Computed values

formula	symmetry	system	measured	method	remark	result
BaSnZrTiO6	P4mm	-0.75% biaxial strain in the (001) plane	-	MACE-MPA-0 (machine-learned potential)	-	energy relative to the unstrained cell 0.787 meV/atom; mean in-plane stress, positive in tension -1.110 GPa
Ca4Se3	R-3m, no. 166	+1% biaxial strain in the (11-20) plane	-	r2SCAN	-	volume 29.5 Å³ per atom
MgPbSe2	Pmmn, no. 59	-	-	HSE06	-	calculated smallest direct gap 1.965 eV; median energy of the optical transitions 4.027 eV
Ag2PbGeO4	I222, no. 23	-	-	TPSS	-	hole mass (harmonic mean over directions) 0.888 m_e; median energy of the optical transitions 4.798 eV
C3H12GaN	R3m, no. 160	at 6 GPa	C3H12GaN (R3m) at ambient pressure: volume = 9.78 Å³/atom (150 K, diffraction)	PET-MAD-S 1.6+D3(BJ) (machine-learned potential)	-	volume 7.1 Å³ per atom
PtCoBa2N	P4/mmm, no. 123	on the lattice of Ca2CoPtN	-	TM	-	calculated band gap 0.00 eV
Co	Pm-3n	-	Co (hexagonal, P63/mmc): density = 8.83 g/cm³	r2SCAN	-	lattice constant a 4.437 Å; density 8.960 g/cm³; mean distance to the nearest neighbour 2.284 Å; shortest distance from Co to another atom 2.219 Å
SnCu8	I4/mmm, no. 139	-	-	LDA	-	energy of formation 0.04 eV per atom
SnPb2S3	Pmmn, no. 59	-1% biaxial strain in the (001) plane	-	HSE06	-	calculated smallest direct gap 1.161 eV; energy relative to the unstrained cell 2.334 meV/atom; mean in-plane stress, positive in tension -1.379 GPa
BiNa2Rb	Pmmn, no. 59	-	-	r2SCAN	-	lowest optical phonon at the zone centre (negative if imaginary) 44.54 cm⁻¹
Sn6AgNi	P3, no. 143	-	-	PET-OMat-S (machine-learned potential)	-	shear modulus (Hill average) 4.61 GPa; Young's modulus (Hill average) 13.45 GPa; highest zone-centre vibration of the computed cell 213.5 cm⁻¹; energy relative to the R-3 order 13.03 meV/atom; Poisson's ratio (Hill average) 0.457; longitudinal speed of sound in a polycrystal 2.812 km/s
Ga4Zn3Sr2Si	P-4m2, no. 115	+0.8% biaxial strain in the (001) plane	-	PBEsol	-	volume 19.8 Å³ per atom
Ca2TiO3F2	P4/nmm	on the lattice of Sr2TiO3F2	-	r2SCAN	-	mean electron mass 0.94 electron masses
WCl3Br	C2/m, no. 12	at 2 GPa	-	HSE06+D3	-	calculated smallest direct gap 1.296 eV
SnCuCo	I4mm, no. 107	at 8 GPa	-	PBEsol	-	calculated band gap 0.00 eV
InBr3	-	sheet	-	HSEsol	doubtful	hole mass (harmonic mean over directions) 0.916 m_e
TaCrMg2N4	P2/m, no. 10	+1.5% uniaxial strain along [100]	-	PBEsol	-	net moment 0.00 μB per atom
V2LaO6	C2/m, no. 12	-	-	r2SCAN	-	largest spin moment on one atom 0.551 μB
Pb4AgAu3	R3m, no. 160	-	-	LAK	-	density of states within about 0.2 eV of the Fermi level 0.460 states/eV per atom
CdGeBr4	C2/m, no. 12	-	-	rev-vdW-DF2	-	energy of formation -0.95 eV per atom
NiLa3O	Pm-3m, no. 221	-	-	PBEsol	-	density of states within about 0.2 eV of the Fermi level 1.327 states/eV per atom
AlFe	Pm-3m, no. 221	+3% shear strain between [001] and [110]	-	PBEsol	-	mean distance to the nearest neighbour 2.430 Å; shortest distance from Al to its first shell of neighbours 2.430 Å; longest distance from Al to its first shell of neighbours 2.499 Å
roquesite (InCuS2)	-	at 1.5 GPa	InCuS2 (I-42d) at ambient pressure: volume = 21.04 Å³/atom (diffraction)	PBEsol	-	volume 20.4 Å³ per atom
Y4SiGeTe2	P2/m	-	-	PBEsol	-	volume 26.3 Å³ per atom
Zn2BaAs2	P-3m1, no. 164	-	-	PET-OMAD-S (machine-learned potential)	-	elastic constant C44 24.41 GPa; Poisson's ratio (Hill average) 0.258; longitudinal speed of sound in a polycrystal 3.945 km/s; transverse speed of sound in a polycrystal 2.253 km/s; elastic Debye temperature 260.2 K
C2N2Te	Cmce	at 4.5 GPa	-	rVV10	-	mean electron mass 0.77 electron masses
Ni4PtCoMn4	P4/m, no. 83	+3% biaxial strain in the (001) plane	-	r2SCAN	not the ground state	calculated band gap 0.00 eV
Ge3S4Se2	-	freestanding sheet	-	PBEsol	doubtful: the gap is so narrow that the bands may be crossed or inverted	calculated band gap 0.02 eV
Al3Ag4Co	R3m, no. 160	spins alternating (0001) planes	-	N12	-	density of states within about 0.4 eV of the Fermi level 0.431 states/eV per atom; largest spin moment on one atom 0.539 μB
NaBrF6	R-3m, no. 166	-	-	AM05	-	energy of formation -1.48 eV per atom
Co3NiRu3	R3m, no. 160	-	-	PET-OMat-S (machine-learned potential)	-	volume 12.3 Å³ per atom
B2CO	I-42d, no. 122	-	-	HSE06	-	density 3.251 g/cm³; mean distance to the nearest neighbour 1.584 Å; lattice constant a 3.692 Å; lattice constant c 7.440 Å; mean distance from the O site to its 4 nearest neighbours 1.643 Å